| Crystal | Space group | System | Theory | Result | measured |
|---|---|---|---|---|---|
| Zr3Ti2N5 | C2/m | +2.25% shear strain between [001] and [010] | r²SCAN | near-Fermi-level density of states (DOS, window half-width ≈ 0.2 eV) 0.385 states/eV per atom; strain-induced change in total energy 3.328 meV/atom; shearing stress (τ) 4.226 GPa | - |
| L11 PtPd | R-3m | -3% biaxial strain in the (0001) plane | PBE | calculated energy gap 0.0 eV | - |
| epsilon-TiH2 | I4/mmm | - | PBE | average volume per atom 7 Å³ per atom | volume = 7.25 Å³/atom (diffraction) |
| weberite-type Na2MgCrF7 | - | - | PBE+U | max. atomic spin moment ms 2.920 Bohr magnetons | - |
| YScN2 | P4/mmm | - | rSCAN | bulk modulus B0 189 GPa | - |
| HfTe2 | Fd-3m | - | PET-OMAD-S (machine-learned potential) | average volume per atom 29 Å³ per atom | - |
| TiV4Si3 | I4/mcm | +2.4% biaxial strain in the (001) plane, other dimensions held | r²SCAN | strain-induced change in total energy 21.65 meV/atom; mean in-plane stress σ∥ (positive = tensile) 10.57 GPa | - |
| wurtzite GaN | P63mc | +2% biaxial strain in the (0001) plane | r²SCAN | total (electronic + ionic) dielectric constant 10 | unstrained GaN (wurtzite, P63mc): static permittivity = 9 |